First-principles data

| Crystal | Symmetry | Case | Functional | Remark | Result | measured |
|---|---|---|---|---|---|---|
| trigonal Sn3SSe2 | P-3m1 | (10-10) face, 10.8 Å film | DFT-PBE | doubtful: it includes the strain energy of another functional's geometry | surface energy 0.2 J m⁻² | - |
| trigonal Zn3Si2GeN6 | P31m | - | DFT-PBE | - | lowest zone-center optical phonon frequency (negative if imaginary) 138.7 1/cm | - |
| half-Heusler YAuSn | F-43m | (110) surface, 4.7 Å film | HSE06@PBE | - | calculated minimum direct band gap 0.732 eV | - |
| IrO2 | P42/mnm | neutral H interstitial, under +0.75% of biaxial strain in the (001) plane, 24-atom cell | DFT-PBEsol | - | density of states within about 0.4 eV of the Fermi energy 0.445 states/eV per atom | - |
| BYNO (Ba2YNbO6) | - | thin film exposing the (110) face, about 9 Å thick, with Te for the outermost O | DFT-r2SCAN | - | work function φ 4.2 eV | - |
| trigonal barium antimonate (BaSb2O6) | P-31m | - | DFT-PBEsol | - | cell length a 5.335 Å; lattice parameter c 5.750 Å | a = 5.304, c = 5.76 Å (294 K, diffraction) |
| Mo | Im-3m | (001) surface, 11.0 Å film | PW91 | - | density of states within about 0.2 eV of the Fermi energy 0.966 states/eV per atom | - |
| alpha-quartz GeO2 | P3121 | (0001) surface, 11.2 Å film | DFT-r2SCAN | - | ionisation energy 8.7 eV | - |
| gamma-P3N5 | Imm2 | C substituting for N (site 3 of 3), 1 in 20 | DFT-PBEsol | - | net magnetic moment of the simulation cell (spin only) 0.999 μB; highest spin magnetic moment among all atomic sites 0.296 μB | - |
| cubic Y6Tl2SiC | Fm-3m | - | DFT-PBEsol | - | formation energy -0.4 eV per atom | - |
| YCN | C2/m | (010) surface, 7.4 Å film | DFT-r2SCAN | - | avg. NN distance r_NN 1.651 Å; slab thickness d between the centres of the outermost atoms 5.988 Å; smallest interatomic separation 1.251 Å | - |
| monoclinic HfCoNiSi2 | C2/m | - | TPSS | - | density of states within about 0.4 eV of the Fermi energy 0.631 states/eV per atom | - |